1. L12 Pt3Sn (space group Pm-3m), -2% uniaxial strain along [111]: GGA-PBEsol mean atomic volume 16.0 Å^3/atom [measured: unstrained Pt3Sn (Pm-3m): volume 16.00 Å³/atom (diffraction)]
2. Ba3CaSi2O9 (space group P-3m1): MACE-MPA-0 (machine-learned potential) second-order elastic constant C11 156.7 GPa, second-order elastic constant C12 89.04 GPa, second-order elastic constant C13 67.69 GPa, second-order elastic constant C33 214.4 GPa, second-order elastic constant C44 20.45 GPa
3. Au3Mn2Pt3 (space group Pmmm, orthorhombic): r²SCAN net spin moment 1.16 μ_B/atom
4. C5NbZr5 (space group C2/m, monoclinic): PET-OMAD-S (machine-learned potential) mean atomic volume 13.5 Å^3/atom
5. SSeSi (space group P2_1/c, monoclinic), -2% axial strain in the [001] direction: GLLB-SC orientationally averaged effective hole mass (harmonic average) 1.539 m_e
6. Pt5GaAs (space group P4/mmm), +4.5% shear strain between [100] and [001]: r²SCAN-L DOS within ~0.2 eV of E_F 0.179 states/eV per atom
7. AgDyLa2 (space group I4/mmm, tetragonal): GGA-PBEsol net spin moment 1.18 μ_B/atom
8. CuMo2Nb3 (space group Cmmm, orthorhombic): GGA-PBEsol mean atomic volume 15.8 Å^3/atom
9. C14H18Br2At2N2 (space group P-1, triclinic), +0.75% axial strain in the [100] direction: GGA-PBEsol (remark: doubtful: the cell isn't fully relaxed) calculated band gap E_g 2.42 eV
10. O8SSeTe2 (space group Cm, monoclinic): r²SCAN effective mass of electrons 0.57 m_e
11. MoNb2Ta8V (space group I4/mmm, tetragonal): GGA-PBEsol DOS within ~0.4 eV of E_F 1.277 states/eV per atom
12. MnRh6Ta (space group P4/mmm, tetragonal): SevenNet-l3i5 (machine-learned potential) ΔE_f -0.38 eV per atom
13. neptunium monotelluride (NpTe) (space group Pm-3m, cubic): MACE-MPA-0 (machine-learned potential) mean atomic volume 26.5 Å^3/atom
14. BaHgIn (space group C2/m, monoclinic): WC (remark: doubtful: it includes the strain energy of another functional's geometry) ΔE_f -0.67 eV per atom
15. Al8IrPt4Rh (space group P2/m, monoclinic): HSE mean atomic volume 15.0 Å^3/atom
16. Co3Pb (space group Cmcm, orthorhombic): HSE net spin moment 1.31 μ_B/atom
17. C4Cr2NbTa (space group P2/m, monoclinic): GGA-PBEsol net spin moment 0.38 μ_B/atom
18. Ge5O12Si (space group Cm, monoclinic), P = 1.5 GPa: r²SCAN a 12.04 Å, lattice constant b 9.355 Å, length of lattice vector c 4.765 Å, crystallographic density D_x 3.923 g/cc, nearest-neighbor distance averaged over all atoms 1.696 Å, shortest O–X distance (X in the first shell) 1.603 Å
19. AlCoPd6 (space group P4/mmm, tetragonal): r²SCAN (remark: not the ground state; doubtful) ΔE_f -0.28 eV per atom
20. Al4CoNiW2 (space group P4mm, tetragonal): r²SCAN ΔE_f -0.25 eV per atom
21. Hg2Mn2SeTe3 (space group P3m1): WC net spin moment 1.24 μ_B/atom
22. beta-MoSi2 (space group P6222): PET-MAD-S 1.6 (machine-learned potential) mean atomic volume 13.2 Å^3/atom [measured: MoSi2 (I4/mmm): volume 13.42 Å³/atom (diffraction)]
23. PbSO3 (space group P21/m), +1.2% shear strain between [010] and [100]: GGA-PBEsol orientationally averaged effective hole mass (harmonic average) 2.816 m_e, elastic strain energy 0.155 meV atom⁻¹, shear stress component 0.290 GPa
24. CaRuPb2O6 (space group R-3): LDA net spin moment 0.09 μ_B/atom